Crystal & Symmetry & System & Theory & Remark & Result & observed \\
\hline
tetrafluoromethane phase II & - & at 4 GPa & CAM-B3LYP & - & computed smallest direct gap 15.88 eV & - \\
monoclinic B₃Ca₅FO₉ & Cm & - & HSEsol & - & computed smallest direct gap 5.852 eV; median energy of the optical transitions 12.21 eV & - \\
NaAu3ZrTe4 & P-42m & -2.4% biaxial strain in the (100) plane & mTASK & - & computed smallest direct gap 1.253 eV & - \\
tetragonal CSi₅Sn₂ & I4̄ & - & MS2 & - & computed smallest direct gap 0.745 eV & - \\
orthorhombic BaCd₃O₄ & Cmmm & - & HSE06 & doubtful & computed smallest direct gap 1.266 eV & - \\
cubic Cd₆O₈Ti & Fm3̄m & at 6 GPa & HSE06 & - & computed smallest direct gap 1.774 eV; hole mass (harmonic mean over directions) 0.804 m_e & - \\
CsKTeF6 & P312 & +2.4% shear strain between [0001] and [11-20] & DD-RSH-CAM & - & computed smallest direct gap 8.493 eV; median energy of the optical transitions 15.88 eV & - \\
orthorhombic rubidium germanium chloride (RbGeCl₃) & Pmn2₁ & - & PBEsol & - & computed smallest direct gap 3.478 eV & RbGeCl3 (P21/m): optical gap 3.9 eV (powder, UV-visible absorption edge) \\
rock-salt yttrium mononitride & - & biaxially strained by -1% in the (111) plane & r2SCAN & - & computed smallest direct gap 0.913 eV & unstrained YN (Fm-3m): smallest direct gap 1.45 eV (powder, optical absorption edge) \\
trigonal GeMgO₆Te & P312 & using the CdGeTeO₆ cell parameters & r2SCAN & - & computed smallest direct gap 3.355 eV & - \\
monoclinic BiPSiZn & Cc & - & PBEsol+D3(BJ) & - & computed smallest direct gap 0.400 eV & - \\
Ca3V2O8 & C2 & - & HSE06 & - & computed smallest direct gap 5.257 eV & Ca3V2O8 (R3c): band gap 3.55 eV (powder, UV-vis diffuse reflectance) \\